DFT results

crystal  symmetry  system  theory  result  expt.
Ga₂S₃  R3̄m, No. 166  (0001) surface  r2SCAN+rVV10  surface energy γ 0.15 J/m2  -
LuIn24Al7N32  P1  -  r2SCANh  theoretical bandgap energy 1.43 eV  -
HgCu₂GeSeS₃  Cm, No. 8  (010) surface  DFT (r2SCAN)  surface energy γ 0.51 J/m2  -
Cu₆Pd  R3̄m, No. 166  -  DFT (r2SCAN)  atomic volume 12.0 Å³/atom  -
Mo₂Ta  I4/mmm, No. 139  -  r2SCAN+rVV10  B0 259 GPa  -
Rh2InGa  P4/mmm  pH: 7  a Pourbaix diagram (r2SCAN, with tabulated energies of ions and oxides)  ΔG_pbx (pH 7, 1.23 V) 2.89 eV per atom; mole fraction of constituent elements other than O and H leached or evolved as gas at 1.23 V, pH 7 0.00 %; volume ratio of oxygen-containing solid products to the parent phase at pH 7 and 1.23 V 2.5  -
CuAu-type PtNi  -  -  DFT (r2SCAN)  magnetization M 0.65 μB per atom  PtNi (disordered, Fm-3m): saturation moment per atom 0.25 μB (disordered, vibrating sample magnetometer)
Ru₃Nb₂Ge₂  R3m, No. 160  -  DFT (r2SCAN)  shear modulus G 95 GPa; modulus of elasticity 249 GPa  -
Zr₃Si₂  P4/mbm, No. 127  species: O2  DFT (r2SCAN)  energy released on O₂ uptake 10.51 eV per molecule; first-step O₂ uptake by mass 9.7 %  -
Cu₃GdBa₂O₇  Pmmm, No. 47  -  DFT (r2SCAN)  magnetization M 0.00 μB per atom  -
Ra4ZrRu3O12  R-3m  -  DFT (r2SCAN)  atomic volume 14.7 Å³/atom  -
Cu₃PSe₄  Pmn2₁, No. 31  -  DFT (r2SCAN)  magnetization M 0.00 μB per atom  -